| Compound | Space group | Case | Theory | Remark | Result | measured |
|---|---|---|---|---|---|---|
| Ga4Mn | Im-3m | ε_biax = +2.4% in the (001) plane | DFT-PBEsol | - | DOS near EF (about ±0.4 eV) 0.374 states/eV per atom; maximum local spin moment 1.121 μ_B; average of the two in-plane principal stresses (tension taken as positive) 4.562 GPa | Ga4Mn (Im-3m): ordered moment 0.8 μB (for Mn, at 1.5 K, by neutron powder diffraction, on a polycrystal) |
| GaAlAs2 | P3m1 | +1% biaxial strain in the (0001) plane | AM05 | - | E(ε) − E(0) 2.080 meV/atom; average of the two in-plane principal stresses (tension taken as positive) 1.538 GPa | - |
| HfZrCoP | P21/m | - | DFT-PBE | - | density ρ 9.085 g/cm³; average distance from each atom to its closest neighbor 2.480 Å; unit cell dimension a 5.231 Å; b lattice parameter 3.618 Å; cell parameter along the c axis 7.385 Å; conventional-cell β 109.8 degrees | - |
| Ni2Co4FeMn | P3m1 | ε_biax = +1% in the (0001) plane | DFT (LDA) | - | DOS near EF (about ±0.2 eV) 1.282 states/eV per atom; spin polarization P close to the Fermi level -20.88 %; maximum local spin moment 2.056 μ_B | - |
| AlH3 | R-3c | -1.6% biaxial strain in the (0001) plane | PW91 | - | electron effective mass 0.31 m_0 | - |
| Ti2CoNi3Si6 | Amm2 | - | MACE-MPA-0 (machine-learned potential) | doubtful: it relaxed to a cell whose proportions differ from the given one's by over 8% | bulk modulus 155 GPa | - |
| PbTi3 | P6_3/mmc | - | DFT-PBEsol | - | DOS near EF (about ±0.2 eV) 1.115 states/eV per atom | - |
| ordered Hf0.25Ti0.75O2 | Cmmm | +2% [100] uniaxial strain, lateral dimensions fixed | DFT-PBE | doubtful | electron effective mass 0.91 m_0 | - |
| ordered Sn0.5Ge1.5SiN4 | Pm | +0.8% uniaxial deformation along [100] | DFT-PBEsol | - | electron effective mass 0.31 m_0 | - |
| trigonal selenium | P3_121 | +3% biaxial (0001) strain at constant perpendicular cell length | rVV10 | - | computed electronic band gap 0.7 eV | unstrained Se (hexagonal, P3121): band gap 1.74 eV (300 K, direct) |
| Ga2SeTe2 | - | sheet, in the unit cell of Sc2SeTe2 | PET-OMat-S (machine-learned potential) | without LO-TO splitting | highest Γ-point phonon frequency 165 cm^-1 | - |
| aluminum nitride | Fm-3m | +2% biaxial (111) strain at constant perpendicular cell length | DFT-r2SCAN | - | E(ε) − E(0) 15.31 meV/atom; average of the two in-plane principal stresses (tension taken as positive) 14.30 GPa | - |
| Sc2YN3 | Immm | +0.5% uniaxial deformation along [100] | DFT-PBEsol | - | E(ε) − E(0) 0.294 meV/atom; stress along the uniaxial loading direction (positive for tension) 1.739 GPa | - |
| wurtzite manganese mononitride | - | ε_biax = +2% in the (0001) plane | CHGNet 0.3.0 (machine-learned potential) | - | atomic volume 10 Å3/atom | - |
| SnBi2PbO6 | P4/mmm | - | DFT-PBEsol | - | computed electronic band gap 0.0 eV | - |
| ordered Ga0.5Al0.5N | P3m1 | ε_biax = -1.6% in the (11-20) plane | GW (G0W0 from PBE) | - | computed lowest direct bandgap 4.035 eV | - |
| Al2CuNi | R3m | - | DFT-PBEsol | - | computed electronic band gap 0.0 eV | - |
| TaCo2Al | P4/mmm | - | MACE-MPA-0 (machine-learned potential) | - | C44 76.76 GPa; polycrystalline Poisson's ratio ν (Hill average) 0.350; longitudinal wave velocity of the polycrystalline aggregate 5.356 km s⁻¹; polycrystalline transverse sound velocity 2.572 km s⁻¹; Debye temperature ΘD from the average sound velocity 366.3 K | - |
| ordered W0.5Mo0.5Al5 | P312 | -1% uniaxial deformation along [11-20] | MACE-MPA-0 (machine-learned potential) | - | atomic volume 15 Å3/atom | - |
| In2Ni3Ag | P-6m2 | - | RPBE | - | E_form 0.0 eV/atom | - |
| BiRuZr | P-62m | under 6 GPa pressure | PET-OMat-S (machine-learned potential) | - | atomic volume 20 Å3/atom | - |
| LaLuAl2O6 | I-42m | -1.5% biaxial strain in the (001) plane | AM05 | - | computed lowest direct bandgap 3.642 eV | - |
| Al3P2As | P3m1 | - | DFT-PBEsol | - | E_form -0.5 eV/atom | - |
| AlFeLa2O6 | Fm-3m | - | PET-OMat-S (machine-learned potential) | not the ground state; without LO-TO splitting | highest Γ-point phonon frequency 743 cm^-1 | - |